Calculated properties

Compound & Space group & System & Theory & Remark & Result & experimental value \\
\hline
cubic TiCu$_3$ & No. 225 & - & TM & - & DOS near E$_F$ (about ±0.2 eV) 0.720 states/eV per atom; mean carrier speed at the Fermi energy 3.334 10⁵ m/s & - \\
orthorhombic Ca$_2$In & No. 63 & pressurized to 3 GPa & DFT-LDA & - & atomic volume 27.1 Å^3/atom & Ca2In (Pnma) at ambient pressure: volume = 32.53 Å³/atom (diffraction) \\
tetragonal Hf$_3$ZrO$_8$ & No. 111 & - & evGW@r2SCAN & - & theoretical minimum vertical band gap 6.838 eV & - \\
monoclinic BaSnSb$_2$O$_8$ & No. 12 & - & MACE-MPA-0 (machine-learned potential) & - & atomic volume 17.5 Å^3/atom & - \\
tetragonal La$_2$FeIr$_4$Sn$_3$ & No. 115 & fixed La$_2$FeIr$_4$Ge$_3$ cell & HSE06 hybrid DFT & - & magnetic moment 0.29 μ_B/atom & - \\
orthorhombic SrYAgSe$_3$ & No. 63 & +1.5% equibiaxial strain in (100) & r2SCAN meta-GGA & - & atomic volume 26.4 Å^3/atom & - \\
tetragonal LaAu$_4$Pb$_3$ & No. 123 & - & WC & doubtful: it includes the strain energy of another functional's geometry & E$_f$ -0.11 eV/atom & - \\
rhombohedral Cs$_3$Hg$_3$P$_2$ & No. 166 & - & DFT (PBEsol) & - & E$_f$ -0.09 eV/atom & - \\
tetragonal Fe$_5$Zn$_4$Si & No. 123 & - & HSE06 hybrid DFT & - & magnetic moment 1.26 μ_B/atom & - \\
orthorhombic MgVO$_3$ & No. 63 & - & r2SCAN meta-GGA & - & atomic volume 13.9 Å^3/atom & MgVO3 (Cmmm): volume = 13.88 Å³/atom (diffraction) \\
monoclinic Sr$_2$CdO$_2$I$_2$ & No. 12 & - & DFT (PBEsol) & - & lowest q = 0 optical phonon frequency ν$_{opt}$ (minus sign if imaginary) 52.44 cm^-1; average high-frequency dielectric constant 4.584; long-wavelength refractive index n$_∞$ averaged over polarisation directions 2.141 & - \\
cubic Mo$_7$Ru & No. 229 & - & MACE-MPA-0 (machine-learned potential) & - & shear modulus (VRH average) 86.78 GPa; isotropic Young's modulus in the Voigt–Reuss–Hill (VRH) scheme 236.9 GPa; elastic constant C$_{11}$ 424.0 GPa; elastic constant C$_{12}$ 225.8 GPa; elastic constant C$_{44}$ 79.43 GPa; Poisson's ratio (Voigt–Reuss–Hill average) 0.365 & - \\
hexagonal VPtAl & No. 194 & fixed MnPtAl cell & LAK & - & magnetic moment 0.78 μ_B/atom & - \\
monoclinic AgPbBi$_2$Te$_4$ & No. 10 & pressurized to 2 GPa & rMS-RPBEl & - & DOS near E$_F$ (about ±0.2 eV) 0.435 states/eV per atom & - \\
TaW4MoN6 & P3m1 & - & r2SCAN meta-GGA & - & theoretical bandgap energy 0.00 eV & - \\
orthorhombic Mn$_3$Al$_2$Si & No. 65 & fixed Mn$_3$Al$_2$Ge cell & DFT (PBEsol) & - & average distance from each atom to its closest neighbor 2.558 Å; ⟨d$_{NN}$⟩ (Si site, 12-fold coordination) 2.601 Å & - \\